compound  symmetry  system  theory  remark  result  measured
Ga$_2$Se$_5$  I4/m  -  DD-r2SCANH  -  calculated VBM–CBM gap 2.4 eV  -
HfGaAl  Pmma  -  PBEsol  without LO-TO splitting  highest phonon wavenumber at q = 0 (without LO–TO splitting) 426 cm-1  -
PbO$_2$  I4/m  uniaxial strain ∥ [110]: -1.5%  PBEsol  without LO-TO splitting  highest phonon wavenumber at q = 0 (without LO–TO splitting) 605 cm-1  unstrained PbO2 (P42/mnm): highest zone-centre phonon 653 cm⁻¹ (Raman)
FrRb$_2$TaO$_4$  I-42m  biaxially strained by -2% in the (001) plane  HSE06  -  calculated VBM–CBM gap 4.9 eV  -